compound & space group & case & lab value & theory & remark & top optical phonon [cm⁻¹] \\
\hline
TiHfCN & No. 123 & - & - & GGA-PBEsol & without LO-TO splitting & 621 \\
RbNaBi2O4 & C2 & - & - & SevenNet-0+D3(BJ) (machine-learned potential) & doubtful: it relaxed to a cell whose proportions differ from the given one's by over 8%; without LO-TO splitting & 516 \\
ordered Ge0.375Si0.625 & No. 8 & - & - & GGA-PBEsol & without LO-TO splitting & 487 \\
AgZrS2 & R3m & on the lattice of LiZrS2 & - & PET-OMat-S (machine-learned potential) & without LO-TO splitting & 338 \\
ordered Sr0.5Ca0.5S & No. 166 & - & - & DFT-LDA & without LO-TO splitting & 261 \\
cinnabar HgTe & - & under 2 GPa pressure & HgTe (zinc blende, F-43m): highest zone-centre phonon 116 cm⁻¹ (film, 1.5 K, resonant Raman scattering) & rev-vdW-DF2 & without LO-TO splitting & 160 \\
CsSnI2Br perovskite & No. 123 & - & - & MACE-MPA-0 (machine-learned potential) & without LO-TO splitting & 51 \\
HfSe2 & No. 14 & (100)-plane biaxial strain: +2% & - & GGA-PBE & without LO-TO splitting & 228 \\
ordered Cd0.5Zn0.5Se & No. 156 & - & - & PBE+D3 & without LO-TO splitting & 222 \\
Li2NaBi & No. 225 & - & - & GGA-PBEsol & without LO-TO splitting & 285 \\
PdO & P42/mmc & on the lattice of NiO & - & GGA-PBEsol & without LO-TO splitting & 910 \\
Cd2SnMgO4 & No. 99 & - & - & MACE-MPA-0 (machine-learned potential) & without LO-TO splitting & 583 \\
ScGa2N3 & No. 156 & - & - & PET-OMAD-S (machine-learned potential) & without LO-TO splitting & 682 \\
La3FeAl2O9 & Cmmm & - & - & MACE-MPA-0 (machine-learned potential) & without LO-TO splitting & 654 \\
hexagonal InGaO3 & No. 194 & under uniaxial strain of +1.5% in the [0001] direction, other dimensions fixed & - & GGA-PBEsol & without LO-TO splitting & 623 \\
PtCu3 & No. 221 & - & - & PW91 & without LO-TO splitting & 228 \\
InGaAlN3 & P3m1 & - & - & GGA-PBE & without LO-TO splitting & 723 \\
ThIr2Si2 & No. 129 & - & - & r²SCAN & without LO-TO splitting & 434 \\
hexagonal La2O3 & - & +2% strain applied along the [0001] axis & unstrained La2O3 (P-3m1): highest zone-centre phonon 408 cm⁻¹ (single crystal, Raman spectroscopy) & GGA-PBE & without LO-TO splitting & 420 \\
rutile (TiO2) & - & (001)-plane biaxial strain: +0.75% & unstrained TiO2 (rutile, P42/mnm): highest zone-centre phonon 826 cm⁻¹ (Raman-active B2g mode) & Buckingham (force field) & without LO-TO splitting & 848 \\
α′-CoFe & - & - & - & SevenNet-l3i5 (machine-learned potential) & without LO-TO splitting & 175 \\
BaBiS2F & No. 129 & - & - & PET-MAD-S 1.6+D3(BJ) (machine-learned potential) & without LO-TO splitting & 377 \\
MgHgNF & No. 156 & - & - & GGA-PBEsol & without LO-TO splitting & 578 \\
LiW6Se8 & No. 148 & - & - & GFN1-xTB (tight binding) & without LO-TO splitting & 471 \\